Computed values

r2SCAN predicts that HfPtSi [F-43m] (-2% uniaxial strain along [001]) has a volume per atom of 18.5 Å3/atom. In the lab, unstrained HfPtSi (Pnma) shows a volume of 15.91 Å³/atom (diffraction).